{"compound": "SrVS₃", "space_group": "Pm3̄m", "system": "on the lattice of SrSiS3", "method": "DFT (PBEsol)", "bulk modulus K [GPa]": 88}
{"compound": "CaZn₂O₃", "space_group": "Immm", "method": "r2SCAN meta-GGA", "reciprocal of the direction-averaged inverse hole effective mass [mₑ]": 1.140, "Voigt–Reuss–Hill shear modulus [GPa]": 56.52, "Hill Young's modulus EH [GPa]": 149.3, "Poisson's ratio (Hill)": 0.321, "polycrystalline longitudinal sound velocity [km s⁻¹]": 6.377}
{"compound": "LiCuBi₂O₂S₂", "space_group": "P4̄m2", "method": "evGW0@r2SCAN", "calculated minimum direct band gap [eV]": 1.462, "median energy of optical excitations [eV]": 5.442}
{"compound": "MgTi2C", "space_group": "R-3m", "system": "+1.8% shear strain between [11-20] and [0001]", "method": "SevenNet-0 (machine-learned potential)", "total energy per atom referenced to zero strain [meV/atom]": 0.365, "shear stress component [GPa]": 0.421}
{"compound": "Ru₂FeNiAl₄", "space_group": "P4mm", "method": "r2SCAN meta-GGA", "calculated density [g/cm^3]": 6.898, "average distance from each atom to its closest neighbor [Å]": 2.525, "lattice parameter a [Å]": 3.005, "c lattice constant [Å]": 11.32, "average distance from the Fe site to its 14 nearest neighbors [Å]": 2.703}
{"compound": "Sr₂SnH₈", "space_group": "C2/m", "system": "-2% biaxial strain in the (001) plane", "method": "DFT (PBEsol)", "volume [Å³/atom]": 14}
{"compound": "Sc2Fe2CSn2", "space_group": "C2/m", "system": "spins alternating (010) planes", "method": "DFT-LDA", "remark": "doubtful: it includes the strain energy of another functional's geometry", "energy relative to the ferromagnetically initialized state [meV per Fe atom]": -40.64}
{"compound": "Nb₅Ir", "space_group": "C2/m", "method": "PET-MAD-S 1.6 (machine-learned potential)", "remark": "without LO-TO splitting", "top zone-centre optical mode [1/cm]": 226}
{"compound": "CuHg2GaTe4", "space_group": "I-42m", "method": "r2SCAN meta-GGA", "volume [Å³/atom]": 31}
{"compound": "LaBr3", "space_group": "R-3", "system": "on the lattice of YBr3", "method": "HSE06+D3", "bulk modulus K [GPa]": 14}
{"compound": "Nb₂InSn₃", "space_group": "Fdd2", "method": "HSE06 hybrid DFT", "volume [Å³/atom]": 23}
{"compound": "W3Pb", "space_group": "Pm-3n", "method": "r2SCAN+rVV10", "near-Fermi-level density of states (DOS, window half-width ≈ 0.2 eV) [states/eV per atom]": 0.552}
{"compound": "ordered Rb₀.₈Na₀.₂I", "space_group": "Immm", "method": "DFT (PBEsol)", "transverse elastic wave velocity in the polycrystal [km s⁻¹]": 1.236, "elastic Debye temperature θD [K]": 115.1}
{"compound": "wurtzite CdO", "system": "+2% uniaxial strain along [11-20]", "method": "r2SCAN meta-GGA", "remark": "without LO-TO splitting", "top zone-centre optical mode [1/cm]": 426, "lab value": "unstrained CdO (rocksalt, Fm-3m): highest zone-centre phonon 262 cm⁻¹ (infrared measurements)"}
{"compound": "SbAlCl₆", "space_group": "C2/m", "system": "+1% biaxial strain in the (010) plane, other dimensions held", "method": "PBEsol+D3", "calculated minimum direct band gap [eV]": 3.545}
{"compound": "PdSe₂Br₆", "space_group": "P1̄", "method": "DFT-LDA", "remark": "doubtful", "reciprocal of the direction-averaged inverse hole effective mass [mₑ]": 1.172}
{"compound": "SrPbTeO₆", "space_group": "P312", "system": "on the lattice of SrSnTeO6", "method": "QSGW", "calculated minimum direct band gap [eV]": 5.554}
{"compound": "Sn₇C₇Si₂", "space_group": "P3m1", "method": "SevenNet-l3i5 (machine-learned potential)", "remark": "doubtful: it relaxed to a cell whose proportions differ from the given one's by over 8%; without LO-TO splitting", "top zone-centre optical mode [1/cm]": 1068}
{"compound": "ordered Cd₀.₂Hg₀.₈Se₀.₆S₀.₂Te₀.₂", "space_group": "C222₁", "system": "-1% biaxial strain in the (010) plane", "method": "PET-MAD-S 1.6 (machine-learned potential)", "total energy per atom referenced to zero strain [meV/atom]": 0.708, "average in-plane normal stress (+ tensile, − compressive) [GPa]": -0.363}
{"compound": "Nb₂Co₃Ag₂", "space_group": "R3m", "method": "MACE-MPA-0 (machine-learned potential)", "wavenumber of the lowest-lying optical phonon at the Brillouin zone centre (negative if imaginary) [1/cm]": 35.12}
{"compound": "Ni₆In₂SnSb", "space_group": "Pmm2", "method": "DFT (PBEsol)", "formation energy from the elements [eV atom⁻¹]": -0.2}
{"compound": "LiCu₇O₄", "space_group": "C2/m", "method": "r2SCAN meta-GGA", "calculated minimum direct band gap [eV]": 1.108}
{"compound": "Pt2NiSi3", "space_group": "R3m", "method": "DFT (PBEsol)", "near-Fermi-level density of states (DOS, window half-width ≈ 0.2 eV) [states/eV per atom]": 0.395}
{"compound": "Al₂NP", "space_group": "R3m", "system": "+1.6% biaxial strain in the (10-10) plane", "method": "r2SCAN+D3(BJ)", "reflectance R at λ = 589 nm [%]": 22.34, "real part of the complex refractive index at 589 nm": 2.790, "k (589 nm)": 0.076, "real part of the complex refractive index at 193 nm": 2.393, "k (193 nm)": 2.534}